First-principles data

crystal, space group, system, method, work function [eV], measured
Bi3OTe3 (21-31), P6_3/m, -, r2SCAN+rVV10, 3.74, -
Sc4Cu3Ag (211), Im-3m, -, r2SCAN meta-GGA, 3.37, -
Hf6AgHg (111), Pm-3, -, r2SCAN+rVV10, 3.65, -
alpha-Ti (20-21), -, -, r2SCAN meta-GGA, 3.89, Ti (P63/mmc): work function = 4.33 eV
Ti6GeSi, P-4, (110) surface, r2SCAN meta-GGA, 3.69, -
Zr2VAl3 (101), Cmcm, -, r2SCAN meta-GGA, 3.77, -
Rh2HfGa, I4/mmm, (112) surface, r2SCAN meta-GGA, 4.38, -
ScZrIr2 (111), P4/mmm, -, r2SCAN meta-GGA, 3.98, -